Calculated properties

Rb4Ge(P2S6)2 in C2/c; r2SCAN; volume: 28.5 Å^3/atom [experiment: volume = 27.35 Å³/atom (293 K, diffraction)]
half-Heusler NiHoSb; revPBE+D3; volume: 20.1 Å^3/atom [experiment: volume = 20.74 Å³/atom (diffraction)]
CsLu7S11 in Cmce; LDA; volume: 23.5 Å^3/atom [experiment: volume = 25.13 Å³/atom (293 K, diffraction)]
wurtz-stannite CdLi2GeS4; HSEsol; volume: 20.8 Å^3/atom [experiment: volume = 21.10 Å³/atom (296 K, diffraction)]